1. Ag3 F6 Li2 [C2/m]: PBEsol cell volume per atom 12 Å^3/atom
2. Si3Ge3N8 [Pm], +1.2% biaxial strain in the (001) plane: PET-OMat-S (machine-learned potential) cell volume per atom 12 Å^3/atom
3. SnSi4Ge5 [R3m], +1.6% uniaxial strain along [0001]: PET-OMAD-S (machine-learned potential) cell volume per atom 23 Å^3/atom
4. Al3 Ga2 In1 P6 [Cm]: PBEsol harmonic mean of the directional hole effective masses 0.276 m₀
5. Ge1 Si1 Ta1 Ti1 [Pmmn], +1.2% (100) biaxial strain: r2SCAN density of states within about 0.2 eV of the Fermi energy 0.410 states/eV per atom, energy difference ΔE with respect to the unstrained lattice 3.128 meV per atom, average in-plane stress (tensile positive) 2.731 GPa
6. Cs1 Mg1 Rb1 Se2 [P-4m2]: PBEsol c13 16.27 GPa, c33 41.39 GPa, c44 9.91 GPa, ν_VRH 0.326, longitudinal sound speed in the polycrystalline material 3.114 km/s, shear sound speed (polycrystalline) 1.582 km/s
7. Al9 Nb3 Ti4 [P4/mmm], -2% (001) biaxial strain: PET-OMAD-S (machine-learned potential) cell volume per atom 16 Å^3/atom
8. Ge2SSe3 [P3m1]: LDA ΔHf -0.2 eV per atom
9. ordered W0.5Mo0.5O3 [P4/n]: PBE computed band gap 0.5 eV
10. Mo1 Ta1 Ti1 W1 [Cmm2], -0.8% (010) biaxial strain: revTPSS computed band gap 0.0 eV
11. ordered Mg0.5Cd0.5S0.5Se0.5 [R3m]: revPBE computed minimum direct band gap 1.856 eV
12. ordered SnHf0.5Ti0.5O3 [P4/mmm]: r2SCAN harmonic mean of the directional hole effective masses 0.367 m₀
13. Zn2HfSnO6 [P21/c]: PBE computed band gap 2.5 eV
14. ordered MoSe0.5Te1.5 [P-6m2], +0.5% (0001) biaxial strain: PBE computed band gap 0.3 eV
15. NaLuNi6O8 [P1]: r2SCAN maximum spin magnetic moment on a single atom 0.990 Bohr magnetons
16. Al1 Mg2 O6 Ta1 [P4/mmm]: PBE0 computed minimum direct band gap 4.778 eV
17. Cs2 F12 Zn3 Zr1 [R-3m]: LDA computed minimum direct band gap 3.646 eV
18. ordered ZnS0.5Te0.5 [R3m], uniaxial [0001] strain of +2.25%, laterally clamped: MACE-MPA-0 (machine-learned potential) (remark: without LO-TO splitting) highest optical phonon frequency at Γ 243 1/cm
19. VFeP2S6 [C2], at 1 GPa: r2SCAN computed band gap 1.0 eV
20. silica [Pna21]: PBE a 5.138 angstrom, b lattice parameter 7.130 angstrom, lattice constant c 5.097 angstrom, D_calc 2.138 g/cm^3, mean NN distance 1.625 angstrom, minimum nearest-neighbour distance for Si 1.625 angstrom [experiment: SiO2 (phase not stated): density = 2.6 g/cm³ (not fused silica)]
21. Pt3 S1 Se5 [P3m1], +1% (0001) biaxial strain: PBE+D3(BJ) a 3.779 angstrom, lattice constant c 14.11 angstrom, D_calc 9.633 g/cm^3, mean NN distance 2.511 angstrom, shortest Pt–X distance (X in the first shell) 2.460 angstrom, longest center-to-vertex distance in the Pt coordination polyhedron 2.528 angstrom
22. Hf1 Pt1 Se4 [P2/m]: PBE+D3(BJ) shortest Pt–X distance (X in the first shell) 2.546 angstrom, longest center-to-vertex distance in the Pt coordination polyhedron 2.581 angstrom
23. C1 Si4 [Cm], -0.5% (0001) biaxial strain: r2SCAN+D3(BJ) density of states within about 0.2 eV of the Fermi energy 0.093 states/eV per atom
24. Al2 O6 Sc1 Y1 [Imm2]: PBE average electron effective mass 1.50 m₀
25. tetragonal yttrium oxychloride, with the lattice vectors of PrOCl: PET-OMat-S (machine-learned potential) c11 93.41 GPa, c12 22.40 GPa, c13 23.25 GPa, c33 -17.56 GPa, c44 -4.37 GPa
26. Sr2BiTaO6 [Pmm2], on the lattice of Ca2BiTaO6: TPSS average electron effective mass 2.44 m₀
27. ordered KCl0.2Br0.8 [I4/mmm]: PBEsol+D3 K0 16 GPa
28. MnP-type cobalt arsenide: PBEsol cell volume per atom 13 Å^3/atom [experiment: volume = 13.52 Å³/atom (diffraction)]
29. ordered In0.5Al0.5Sb [P-4m2], -1.5% (001) biaxial strain: PBEsol cell volume per atom 31 Å^3/atom
30. cadmium chloride [R-3m]: PBE+D3(BJ) cell volume per atom 25 Å^3/atom [experiment: volume = 24.94 Å³/atom (diffraction)]
31. Cd5 S5 Se1 Zn1 [P31m]: PBEsol (remark: without LO-TO splitting) highest optical phonon frequency at Γ 299 1/cm
32. ordered Sn0.5Ge0.5 [C2/m], +4.5% equibiaxial strain in (010), other strain components zero: PBEsol density of states within about 0.2 eV of the Fermi energy 0.493 states/eV per atom, energy difference ΔE with respect to the unstrained lattice 39.39 meV per atom, average in-plane stress (tensile positive) 5.285 GPa